First-principles data

* AlIn5SbAs5 in P1: DFT-r2SCAN (remark: doubtful: the gap is so narrow that the bands may be inverted) electron effective mass 0.04 m0
* W2CoIr3 in R-3m: SevenNet-0 (machine-learned potential) (remark: not the ground state) bulk modulus B_0 330 GPa
* ZnN6 in C2: DFT (LDA) (remark: doubtful: it includes the strain energy of another functional's geometry) enthalpy of formation 0.14 eV/atom [experimental value: ZnN6 (phase not stated): formation enthalpy 52 kcal/mol, or 0.322 eV/atom (298.15 K)]
* RbKGaF5 in Pmmm: r2SCAN+D4 ε_s 5.6
* Ni6GaAs in P4/mmm: PET-OMat-S (machine-learned potential) enthalpy of formation -0.25 eV/atom
* GeSiCSn in R3m: MS2 electronic density of states near the Fermi level (within about 0.2 eV) 0.025 states/eV per atom
* TiB in Pnma: DFT-r2SCAN atomic volume 10.6 Å³/atom [experimental value: volume 10.67 Å³/atom (diffraction)]
* Ge4SSe2Te in Cmmm: DFT-PBEsol calculated band gap 0.00 eV